With r²SCAN+rVV10, we obtain for hexagonal Sn2Cu3Sb (P6_3/mmc) a calculated electronic band gap of 0.00 eV.
Calculations on trigonal Pt3B8S14 (P-3) with hybrid DFT (HSE06) yield a calculated electronic band gap of 1.86 eV.
With hybrid DFT (HSE06), we obtain for tetragonal Zn2SiAs2Se (I-4m2) a calculated electronic band gap of 1.19 eV.
With DFT (r2SCAN), we obtain for orthorhombic Zn2HgSe3 (Imm2) a calculated electronic band gap of 0.79 eV.
With r²SCAN+rVV10, we obtain for triclinic Mo2RuSe4 (P-1) a calculated electronic band gap of 0.55 eV. Experiment gives Mo2RuSe4 (Chevrel phase, R-3) a band gap of 1.3 eV.
With hybrid DFT (HSE06), we obtain for orthorhombic PdO2 (Pbcn) a calculated electronic band gap of 1.49 eV.
With r²SCAN+rVV10, we obtain for cubic GaIn2O4 (Fd-3m) a calculated electronic band gap of 0.00 eV.
With DFT (r2SCAN), we obtain for hexagonal Ti3InN2 (P6_3/mmc) a calculated electronic band gap of 0.00 eV.
With hybrid DFT (HSE06), we obtain for monoclinic TaErSrBaO6 (Cm) (remark: 4f levels left out) a calculated electronic band gap of 5.29 eV.
With hybrid DFT (HSE06), we obtain for rhombohedral CaHfB2O6 (R-3) a calculated electronic band gap of 6.98 eV.
Calculations on SnS (P41212) with hybrid DFT (HSE06) yield a calculated electronic band gap of 1.05 eV. In the lab, SnS (Pnma) shows a band gap of 1.08 eV (300 K, optical absorption).
With hybrid DFT (HSE06), we obtain for Mg2Mo3O8 (P63mc) a calculated electronic band gap of 2.98 eV.
Calculations on orthorhombic BeSiS3 (Pmna) with GW (G0W0@r²SCAN) yield a calculated electronic band gap of 3.95 eV.
With hybrid DFT (HSE06), we obtain for hexagonal CuGdO2 (P6_3/mmc) a calculated electronic band gap of 3.92 eV.
Calculations on orthorhombic Cs4SCl2 (Cmmm) with DD-r²SCANH with spin-orbit coupling yield a calculated electronic band gap of 3.78 eV.
Calculations on CaScTa2O3N3 (R3) with hybrid DFT (HSE06) yield a calculated electronic band gap of 3.64 eV.
With hybrid DFT (HSE06), we obtain for hexagonal AuKTe (P6_3/mmc) a calculated electronic band gap of 0.00 eV.
Calculations on tetragonal SnPb3 (P4/mmm) with r²SCAN+rVV10 yield a calculated electronic band gap of 0.00 eV.
Calculations on monoclinic Rb2BrCl5 (P2_1/m) with r²SCAN+rVV10 yield a calculated electronic band gap of 2.77 eV.
With hybrid DFT (HSE06), we obtain for orthorhombic Bi2SeS2 (Pnma) a calculated electronic band gap of 1.63 eV.
Calculations on ilmenite-type SnTiO3 with HSE06+D3 yield a calculated electronic band gap of 1.72 eV. As measured, it has a band gap of 1.82 eV (powder, diffuse reflectance).
With hybrid DFT (HSE06), we obtain for monoclinic GaS (P2/m) a calculated electronic band gap of 2.54 eV. In the lab, GaS (P63/mmc) shows a band gap of 2.55 eV (derivative of transmittance and reflectance spectra).
Calculations on InGa3N4 (P63mc) with an optimally tuned hybrid with spin-orbit coupling yield a calculated electronic band gap of 2.45 eV. As measured, InGa3N4 (alloy, P63mc) has a band gap of 2.55 eV (film, 105 nm, 295 K, optical transmission).
With DFT (r2SCAN), we obtain for orthorhombic Zr8Pb3Ca5O24 (Pmc2_1) a calculated electronic band gap of 3.85 eV.